DFT results

According to PET-OMat-S (machine-learned potential), NaIn2TiCl6 (R-3) has a V/N of 27.7 Å3/atom.

At the HISS+SOC level, Ti4ReCo (#65) shows a N(E) within ~0.2 eV of EF of 0.791 states/eV per atom.

According to DFT-r2SCAN, ZrRuSi (Pnma) (+2.4% uniaxial strain along [001]) has a longest Ru bond length in the first coordination shell of 2.544 Å and a mean ε_trans of -0.965 %.

At the DFT-PBEsol level, FeMnPtAu5 (#25) shows a compression modulus of 172 GPa.

At the MACE-MPA-0 (machine-learned potential) level, HfPdRuGa (#216) shows a min. optical phonon freq. at Γ (imag. as negative) of 140.5 1/cm.

According to DFT-HSE06, C14H18Br2At2N2 (#2) (+1.5% uniaxial strain parallel to [100]) has a calculated smallest direct gap of 3.542 eV.

At the MACE-MPA-0 (machine-learned potential) level, GdTlS2 (#166) shows a Hill-averaged shear modulus GH of 22.44 GPa, a VRH Young's modulus of 56.70 GPa, an elastic stiffness c11 of 75.45 GPa, an elastic stiffness c12 of 20.29 GPa, an elastic stiffness c13 of 24.38 GPa and an elastic stiffness c33 of 70.33 GPa.

At the EAM (force field) level, Au8Ag3 (#12) (+1.5% equibiaxial strain in (001)) shows a ΔE vs. the undeformed cell of 2.714 meV per atom and an average in-plane stress (tensile positive) of 1.657 GPa.

According to PET-OMat-S (machine-learned potential), MnCuSi2 (P21) has a min. optical phonon freq. at Γ (imag. as negative) of 111.0 1/cm.

According to DFT-PBEsol, V5Mo3 (#123) (+1.2% uniaxial strain parallel to [001]) has a calculated electronic band gap of 0.00 eV.

At the HSE06+D3 level, AuCl3 (P21/c) (at 8 GPa) shows a calculated smallest direct gap of 2.401 eV.

At the BEEF-vdW level, LuAgS2 (I41md) shows an electron effective mass m* of 0.27 mₑ.

At the MVS level, Sr2CdPd4Sb3 (#115) shows a calculated electronic band gap of 0.00 eV.

According to DFT-r2SCAN, K2TeCl4Br2 (I4/mmm) has a formation energy per atom of -1.37 eV atom⁻¹.

At the r2SCAN+rVV10 level, Si2C3 (Imm2) shows a lattice parameter a of 2.739 Å, a b lattice parameter of 2.741 Å, a unit-cell parameter c of 27.64 Å, a density ρ of 2.951 g cm⁻³, an average nearest-neighbour interatomic distance of 1.781 Å and a shortest bond length from C to its first coordination sphere of 1.611 Å.

According to DFT-PBEsol, CsAg2Br3 (#63) has a density ρ of 4.936 g cm⁻³, an average nearest-neighbour interatomic distance of 2.824 Å, a lattice parameter a of 10.45 Å, a b lattice parameter of 13.27 Å, a unit-cell parameter c of 5.712 Å and an average nearest-neighbor distance at the 6-coordinate Ag site of 2.756 Å.

According to DFT-HSE06, Sr3Fe2O4Cl2 (I4/mmm) has a N(E) within ~0.4 eV of EF of 0.079 states/eV per atom, a spin polarization P close to the Fermi level of -99.98 % and a maximum atom-resolved spin moment of 3.713 μB. When it is measured, the ordered moment is 2.82 μB (for Fe).

At the DFT-r2SCAN level, InAl6Sb7 (R3) shows a V/N of 30.2 Å3/atom.

According to DFT-r2SCAN, Rb2TeCl4I2 (#87) has an elastic stiffness c13 of 7.43 GPa, an elastic stiffness c33 of 16.91 GPa, an elastic stiffness c44 of 5.31 GPa, a Poisson's ratio (Voigt–Reuss–Hill average) of 0.289, a longitudinal acoustic velocity (polycrystalline average) of 2.113 km s⁻¹ and a shear sound speed (polycrystalline) of 1.152 km s⁻¹.

At the DFT-r2SCAN level, CaAg2Si2 (#139) (+2.4% equibiaxial strain in (100)) shows a unit-cell parameter c of 10.80 Å, a density ρ of 5.278 g cm⁻³, an average nearest-neighbour interatomic distance of 2.613 Å, a shortest bond length from Ag to its first coordination sphere of 2.616 Å, a longest Ag bond length in the first coordination shell of 2.655 Å and a strain component in the direction normal to (100) of -1.692 %.

According to DFT-HSE06, Mg3HgZn4Se8 (#156) ((0001) biaxial strain, ε∥ = -3%, ε⊥ = 0) has an average nearest-neighbour interatomic distance of 2.462 Å, a shortest bond length from Zn to its first coordination sphere of 2.431 Å and a longest Zn bond length in the first coordination shell of 2.455 Å.

At the HLE17 level, wolframite-type InVO4 (#13) ((100) biaxial strain, ε∥ = +2%, ε⊥ = 0) shows a directional harmonic mean hole mass ⟨1/mh*⟩⁻¹ of 1.468 mₑ.

According to DFT-r2SCAN, BaMoS3 (Pm-3m) has a V/N of 22.0 Å3/atom.

At the PET-OMAD-S (machine-learned potential) level, Ba3Nb2TiO9 (P-3m1) (at 20 GPa) shows a V/N of 12.1 Å3/atom.

At the DFT-HSE06 level, Na2UF8 (#139) ((001) biaxial strain, ε∥ = +3.6%, ε⊥ = 0) shows an average nearest-neighbour interatomic distance of 2.179 Å, a shortest bond length from F to its first coordination sphere of 2.106 Å and a longest F bond length in the first coordination shell of 2.106 Å.

At the MACE-MPA-0 (machine-learned potential) level, Pd5Mg (P-62m) shows a V/N of 15.8 Å3/atom.

According to SevenNet-0 (machine-learned potential), CoCuSn6 (R-3) has a min. optical phonon freq. at Γ (imag. as negative) of 28.05 1/cm.

According to SOGGA, O (P42/mnm) (at 6 GPa) has a net spin moment of 1.00 μ_B/atom.

At the EAM (force field) level, Ti3Cu (Pm-3m) (+1% biaxial strain in the (110) plane) shows a V/N of 16.6 Å3/atom. In experiments on unstrained Ti3Cu (P4/mmm), the volume is 15.53 Å³/atom (diffraction).

According to HSE03, Au8In3Sn (#160) has a N(E) within ~0.4 eV of EF of 0.341 states/eV per atom.

At the optB88-vdW level, SnBiTe3 (#11) shows a V/N of 36.5 Å3/atom.

According to PET-OMAD-S (machine-learned potential), PtAg (#59) has a Hill-averaged shear modulus GH of 33.63 GPa, a VRH Young's modulus of 94.92 GPa, a Poisson's ratio (Voigt–Reuss–Hill average) of 0.411, a longitudinal acoustic velocity (polycrystalline average) of 3.740 km s⁻¹, a shear sound speed (polycrystalline) of 1.452 km s⁻¹ and a Debye temperature (elastic) of 195.4 K.